KCoPO4·H2O (#7) by r2SCAN+U and HSE06 → stiffness matrix element C11 102 GPa, stiffness matrix element C12 32.9 GPa, stiffness matrix element C13 30.2 GPa, stiffness matrix element C22 77.0 GPa, stiffness matrix element C23 25.4 GPa, stiffness matrix element C33 133 GPa
La2Hf2O7 (lanthanum hafnium oxide) (#36) by r²SCAN → stiffness matrix element C11 345 GPa, stiffness matrix element C12 73.0 GPa, stiffness matrix element C13 103 GPa, stiffness matrix element C22 140 GPa, stiffness matrix element C23 49.9 GPa, stiffness matrix element C33 203 GPa
MgZn2WO6 (#146) by r²SCAN → stiffness matrix element C11 282 GPa, stiffness matrix element C12 121 GPa, stiffness matrix element C13 91.7 GPa, stiffness matrix element C33 250 GPa, stiffness matrix element C44 69.9 GPa, stiffness matrix element C14 6.9 GPa
Ba2CaBi2 (#36) by r2SCAN+rVV10 and r2SCAN → stiffness matrix element C11 52.9 GPa, stiffness matrix element C12 21.0 GPa, stiffness matrix element C13 21.0 GPa, stiffness matrix element C22 43.0 GPa, stiffness matrix element C23 18.9 GPa, stiffness matrix element C33 26.7 GPa
In4P6N12S (#8) by r²SCAN → stiffness matrix element C11 114 GPa, stiffness matrix element C12 34.8 GPa, stiffness matrix element C13 1.0 GPa, stiffness matrix element C22 201 GPa, stiffness matrix element C23 22.8 GPa, stiffness matrix element C33 177 GPa
Bi3InS6 (#36) by r2SCAN+rVV10 and r2SCAN → stiffness matrix element C11 91.3 GPa, stiffness matrix element C12 30.0 GPa, stiffness matrix element C13 53.2 GPa, stiffness matrix element C22 87.7 GPa, stiffness matrix element C23 41.5 GPa, stiffness matrix element C33 108 GPa
α-gallium orthophosphate (#152) by r²SCAN → stiffness matrix element C11 66.4 GPa, stiffness matrix element C12 22.1 GPa, stiffness matrix element C13 25.4 GPa, stiffness matrix element C33 105 GPa, stiffness matrix element C44 37.3 GPa, stiffness matrix element C14 3.9 GPa [measured: C11 66.52 GPa (single crystal, Brillouin scattering), C12 21.81 GPa (alpha-quartz type, single crystal, 298 K), C13 24.87 GPa (alpha-quartz type, single crystal, 298 K), C33 102.13 GPa (alpha-quartz type, single crystal, 298 K), C44 38.01 GPa (single crystal, Brillouin scattering)]
Sn4TeS3 (Pm) by r2SCAN+rVV10 and r2SCAN → stiffness matrix element C46 -1.3 GPa
Ga7Te10 (#155) by r2SCAN+rVV10 and r2SCAN → stiffness matrix element C11 44.5 GPa, stiffness matrix element C12 12.6 GPa, stiffness matrix element C13 13.2 GPa, stiffness matrix element C33 63.7 GPa, stiffness matrix element C44 17.4 GPa, stiffness matrix element C14 -2.1 GPa
CaZr(AsO4)2 (#119) by r²SCAN → stiffness matrix element C11 259 GPa, stiffness matrix element C12 47.2 GPa, stiffness matrix element C13 98.3 GPa, stiffness matrix element C33 366 GPa, stiffness matrix element C44 69.5 GPa, stiffness matrix element C66 24.9 GPa
CsBiNb2O7 (#26) by r²SCAN → stiffness matrix element C44 68.2 GPa, stiffness matrix element C55 29.4 GPa, stiffness matrix element C66 31.0 GPa
YScO2(O2) (#8) by r²SCAN → stiffness matrix element C44 97.8 GPa, stiffness matrix element C55 109 GPa, stiffness matrix element C66 73.0 GPa, stiffness matrix element C15 -49.0 GPa, stiffness matrix element C25 16.8 GPa, stiffness matrix element C35 7.6 GPa
Na2S4O6·2H2O (#5) by r²SCAN → stiffness matrix element C11 29.8 GPa, stiffness matrix element C12 10.3 GPa, stiffness matrix element C13 19.2 GPa, stiffness matrix element C22 37.4 GPa, stiffness matrix element C23 13.5 GPa, stiffness matrix element C33 47.7 GPa
KF·2H2O (#26) by r2SCAN+rVV10 and r2SCAN → stiffness matrix element C44 12.9 GPa, stiffness matrix element C55 4.7 GPa, stiffness matrix element C66 9.5 GPa
K2SnO2 (#19) by r²SCAN → stiffness matrix element C44 16.2 GPa, stiffness matrix element C55 12.1 GPa, stiffness matrix element C66 21.4 GPa
ordered GeTe0.5Se0.5 (#26) by r2SCAN+rVV10 and r2SCAN → stiffness matrix element C44 8.4 GPa, stiffness matrix element C55 9.5 GPa, stiffness matrix element C66 52.9 GPa
SrCa3Hf4O12 (#6) by r²SCAN → stiffness matrix element C44 101 GPa, stiffness matrix element C55 108 GPa, stiffness matrix element C66 90.8 GPa, stiffness matrix element C15 4.7 GPa, stiffness matrix element C25 0.7 GPa, stiffness matrix element C35 2.9 GPa
CaBi2MnO6 (#146) by r2SCAN+U and HSE06 → stiffness matrix element C11 171 GPa, stiffness matrix element C12 129 GPa, stiffness matrix element C13 55.5 GPa, stiffness matrix element C33 122 GPa, stiffness matrix element C44 37.2 GPa, stiffness matrix element C14 -12.7 GPa
K5La4Si4O16F (#82) by r²SCAN → stiffness matrix element C16 -10.4 GPa
Ni2PdTiO6 (#146) by r2SCAN+U and HSE06 → stiffness matrix element C11 336 GPa, stiffness matrix element C12 153 GPa, stiffness matrix element C13 158 GPa, stiffness matrix element C33 296 GPa, stiffness matrix element C44 106 GPa, stiffness matrix element C14 -5.0 GPa
Sc3InS6 (R3) by r²SCAN → stiffness matrix element C15 -3.7 GPa
ZnGaON (Pca21) by r²SCAN → stiffness matrix element C11 282 GPa, stiffness matrix element C12 128 GPa, stiffness matrix element C13 101 GPa, stiffness matrix element C22 275 GPa, stiffness matrix element C23 103 GPa, stiffness matrix element C33 312 GPa
Hf2NiRuSb2 (#122) by r²SCAN → stiffness matrix element C11 254 GPa, stiffness matrix element C12 96.0 GPa, stiffness matrix element C13 95.7 GPa, stiffness matrix element C33 251 GPa, stiffness matrix element C44 75.2 GPa, stiffness matrix element C66 74.8 GPa
In2AlP3 (#119) by r²SCAN → stiffness matrix element C11 137 GPa, stiffness matrix element C12 32.8 GPa, stiffness matrix element C13 58.2 GPa, stiffness matrix element C33 109 GPa, stiffness matrix element C44 50.7 GPa, stiffness matrix element C66 26.3 GPa